orthorhombic Sn3Cu6Ag6Sb (Pmm2), (001) biaxial strain, ε = -3% by PBEsol -> average volume per atom 16.0 Å^3/atom
Na3LiCl3I (R3m), +1% biaxial strain in the (0001) plane by PBEsol -> directional harmonic mean hole mass ⟨1/mh*⟩⁻¹ 0.661 m_e, energy relative to the unstrained structure 0.553 meV/atom, average in-plane stress (σxx + σyy)/2 (tensile > 0) 0.427 GPa
Li3CoP2O8 (P21/m) by r2SCAN -> maximum atom-resolved spin moment 3.060 μB
orthorhombic Sn6Ni2Co (Immm) by PBEsol -> average DOS within approximately ±0.2 eV of the Fermi level 0.403 states/eV per atom
monoclinic TaSi5C2Ge4 (Pm) by PW91 (remark: doubtful: it includes the strain energy of another functional's geometry) -> heat of formation 0.25 eV per atom
orthorhombic Co3Mn (Pmmm) by PBEsol (remark: doubtful) -> average DOS within approximately ±0.2 eV of the Fermi level 1.293 states/eV per atom, mean magnitude of the group velocity on the Fermi surface 2.966 10⁵ m/s, electron spin polarization in an energy window around EF -30.24 %, maximum atom-resolved spin moment 1.559 μB; vs measured: Co0.75Mn0.25 (alloy, Fm-3m): ordered moment = 0.6 μB (for Co, average moment)
hexagonal ZnK6Te4 (P63mc) by PBE -> calculated density 3.040 g/cm³, ⟨dNN⟩ 3.179 Å, a-axis lattice constant 10.98 Å, unit cell dimension c 8.477 Å, mean distance d_avg of the 4 nearest atoms from the Zn site 2.756 Å
trigonal ScInNP (P3m1) by PBE -> lowest zone-centre optic mode frequency (negative when imaginary) 91.67 cm-1
beta′-AgCd by PBEsol -> calculated density 10.16 g/cm³, ⟨dNN⟩ 2.859 Å, a-axis lattice constant 3.302 Å, mean distance d_avg of the 8 nearest atoms from the Cd site 2.859 Å; vs measured: a = 3.33 Å (β', CsCl type, 298 K)
monoclinic InGe2TaTe8 (Cm), uniaxially strained by +1.5% along [010] by r2SCAN -> average DOS within approximately ±0.4 eV of the Fermi level 0.253 states/eV per atom
SnSi7C8 (P3m1) by PW91 -> directional harmonic mean hole mass ⟨1/mh*⟩⁻¹ 0.622 m_e
tetragonal Au2SrO4 (I41/a) by r2SCAN -> a-axis lattice constant 6.219 Å, unit cell dimension c 10.21 Å, calculated density 9.175 g/cm³, ⟨dNN⟩ 2.098 Å; vs measured: a = 6.182, c = 10.17 Å (diffraction)
Ba2CrReO6 (Fm-3m) by MACE-MPA-0 (machine-learned potential) -> average volume per atom 13.5 Å^3/atom
RuFe2Pt (P4/mmm), -0.5% biaxial strain in the (001) plane by PBEsol -> magnetic moment 0.00 μB/atom
MoS2, atomically thin sheet, uniaxial ε = +3% along the shortest lattice translation by PET-OMAD-S (machine-learned potential) -> lowest zone-centre optic mode frequency (negative when imaginary) 263.7 cm-1
orthorhombic WTi (Cmmm), uniaxially strained by +3% along [010] by PBE -> lowest zone-centre optic mode frequency (negative when imaginary) 147.2 cm-1